Calculated properties

Compound  Space group  System  Functional  Result  experiment
CuAl2-type CrSb2  I4/mcm  spins alternating (001) planes  GGA-PBE  unit-cell edge length a 6.550 Å; length of lattice vector c 5.978 Å; mass per unit volume 7.653 g/cm^3; average nearest-neighbor distance 2.886 Å  CrSb2 (loellingite, Pnnm): density 7.24 g/cm³
Mg₇MnAs₄  P4̄2m  P = 1 GPa  GGA-PBE  unit-cell edge length a 6.207 Å; length of lattice vector c 7.036 Å; mass per unit volume 3.214 g/cm^3; average nearest-neighbor distance 2.625 Å  -
Ge₂As₂Te₅  P3̄m1  P = 2 GPa  rev-vdW-DF2  unit-cell edge length a 4.107 Å; length of lattice vector c 16.33 Å; mass per unit volume 6.495 g/cm^3; average nearest-neighbor distance 2.891 Å; minimum first-shell coordination distance d_min of Ge 2.927 Å; first-shell Ge bond distance (max.) 2.950 Å  Ge2As2Te5 (trigonal, P-3m1) at ambient pressure: a = 4.084, c = 17.01 Å, density 6.3 g/cm³ (X-ray density)
K₅AgS₃  P6̄2m  -  GGA-PBEsol  unit-cell edge length a 8.462 Å; length of lattice vector c 4.649 Å; mass per unit volume 2.301 g/cm^3; average nearest-neighbor distance 2.854 Å; minimum first-shell coordination distance d_min of K 3.007 Å; first-shell K bond distance (max.) 3.329 Å  -
HfNbTi₂O₈  Cm  +0.75% biaxial strain parallel to (001)  GGA-PBEsol  unit-cell edge length a 12.71 Å; lattice parameter b 3.897 Å; length of lattice vector c 6.639 Å; mass per unit volume 5.238 g/cm^3; average nearest-neighbor distance 1.908 Å; minimum first-shell coordination distance d_min of O 1.792 Å  -
rock-salt ScS  -  -  GGA-PBEsol  unit-cell edge length a 5.145 Å; mass per unit volume 3.756 g/cm^3; average nearest-neighbor distance 2.573 Å  a = 5.19 Å (NaCl type, 298 K), density 3.66 g/cm³ (NaCl type, 298 K)
Au₇Ag  Pmmm  uniaxially strained by +0.75% along [001]  GGA-PBEsol  unit-cell edge length a 2.881 Å; lattice parameter b 5.771 Å; length of lattice vector c 8.155 Å; mass per unit volume 18.21 g/cm^3; average nearest-neighbor distance 2.877 Å; minimum first-shell coordination distance d_min of Ag 2.875 Å  -
SnSi₄  Cm  +0.5% biaxial strain parallel to (010)  GGA-PBE  unit-cell edge length a 13.42 Å; lattice parameter b 4.016 Å; length of lattice vector c 9.903 Å; mass per unit volume 3.300 g/cm^3; average nearest-neighbor distance 2.417 Å; minimum first-shell coordination distance d_min of Sn 2.567 Å  -
Al7Ga2P3As6  Cm  -4.5% uniaxial strain along [100]  GGA-PBEsol  unit-cell edge length a 6.555 Å; lattice parameter b 12.10 Å; length of lattice vector c 9.776 Å; mass per unit volume 3.732 g/cm^3; average nearest-neighbor distance 2.384 Å; minimum first-shell coordination distance d_min of As 2.405 Å  -
Y₂ScNbO₇  Cm  -1.2% biaxial strain parallel to (010)  GGA-PBE  unit-cell edge length a 6.747 Å; lattice parameter b 9.729 Å; length of lattice vector c 5.432 Å; mass per unit volume 4.052 g/cm^3; average nearest-neighbor distance 1.976 Å; minimum first-shell coordination distance d_min of O 1.821 Å  -
PrCo10Ga3  Fmm2  -  GGA-PBE  unit-cell edge length a 11.25 Å; lattice parameter b 11.33 Å; length of lattice vector c 11.60 Å  -
GaTaAs₂I₂  Pm  P = 1 GPa  PBE+D3(BJ)  unit-cell edge length a 5.997 Å; lattice parameter b 3.719 Å; length of lattice vector c 6.711 Å; mass per unit volume 7.267 g/cm^3; average nearest-neighbor distance 2.656 Å  -
Si7C4Ge3  Imm2  -  GGA-PBEsol  unit-cell edge length a 3.187 Å; lattice parameter b 25.10 Å; length of lattice vector c 4.825 Å; mass per unit volume 3.981 g/cm^3; average nearest-neighbor distance 2.009 Å; minimum first-shell coordination distance d_min of C 1.901 Å  -
wurtzite InSb  -  -  GGA-PBEsol  unit-cell edge length a 4.600 Å; length of lattice vector c 7.568 Å; mass per unit volume 5.666 g/cm^3; average nearest-neighbor distance 2.822 Å  InSb (P63mc): a = 4.571, c = 7.522 Å (nanostructure, X-ray diffraction); InSb (cubic -43m, F-43m): density 5770 kg/m³
HfSSe  -  isolated sheet  DFT-LDA  unit-cell edge length a 3.620 Å; average nearest-neighbor distance 2.551 Å; vertical distance between the top and bottom atoms 2.996 Å  -
HfZr2Se6  P-3m1  at 2 GPa  GGA-PBE  unit-cell edge length a 4.611 Å; length of lattice vector c 11.36 Å; mass per unit volume 6.626 g/cm^3; average nearest-neighbor distance 2.821 Å; mean distance between the selenium site and the 4 closest atoms 2.829 Å  -
MnHgSe2  Cm  +2% uniaxial strain along [001]  GGA-PBE  unit-cell edge length a 7.369 Å; lattice parameter b 4.267 Å; length of lattice vector c 7.529 Å; mass per unit volume 6.190 g/cm^3; average nearest-neighbor distance 2.572 Å; minimum first-shell coordination distance d_min of Mn 2.530 Å  -
PbGe  F4̄3m  -  GGA-PBE  unit-cell edge length a 6.429 Å; mass per unit volume 6.995 g/cm^3; average nearest-neighbor distance 2.784 Å  -
Cd6Se5Te  R3  +2% uniaxial strain along [0001]  GGA-PBEsol  unit-cell edge length a 7.492 Å; length of lattice vector c 21.77 Å; mass per unit volume 5.635 g/cm^3; average nearest-neighbor distance 2.656 Å; minimum first-shell coordination distance d_min of Te 2.787 Å; first-shell Te bond distance (max.) 2.799 Å  -
Ge6O  P-31c  -  GGA-PBEsol  unit-cell edge length a 5.319 Å; length of lattice vector c 9.458 Å; mass per unit volume 6.475 g/cm^3; average nearest-neighbor distance 2.330 Å  -
GaAlSb2  R3m  -4.5% uniaxial strain along [11-20]  GGA-PBEsol  unit-cell edge length a 4.341 Å; length of lattice vector c 21.45 Å; mass per unit volume 4.996 g/cm^3; average nearest-neighbor distance 2.626 Å; minimum first-shell coordination distance d_min of Al 2.630 Å; first-shell Al bond distance (max.) 2.669 Å  -
Pb₃Si₅C₄  P3m1  P = 12 GPa  GGA-PBEsol  unit-cell edge length a 3.231 Å; length of lattice vector c 20.22 Å; mass per unit volume 7.358 g/cm^3; average nearest-neighbor distance 2.016 Å; minimum first-shell coordination distance d_min of C 1.613 Å; first-shell C bond distance (max.) 1.813 Å  -
CuGaW₂O₈  P2  +0.5% biaxial strain parallel to (010)  GGA-PBE  unit-cell edge length a 4.692 Å; lattice parameter b 5.700 Å; length of lattice vector c 5.017 Å; mass per unit volume 7.786 g/cm^3; average nearest-neighbor distance 1.905 Å; minimum first-shell coordination distance d_min of Ga 1.996 Å  -
Fe₃C  Pnma  -1.5% biaxial strain parallel to (100)  GGA-PBEsol  unit-cell edge length a 5.013 Å; lattice parameter b 6.561 Å; length of lattice vector c 4.326 Å; mass per unit volume 8.382 g/cm^3; average nearest-neighbor distance 1.944 Å; minimum first-shell coordination distance d_min of Fe 1.933 Å  Fe3C (Pnma): a = 5.092, b = 6.741, c = 4.527 Å (diffraction, on the paper's own axes); unstrained Fe3C (Pnma): density 7.69 g/cm³ (X-ray)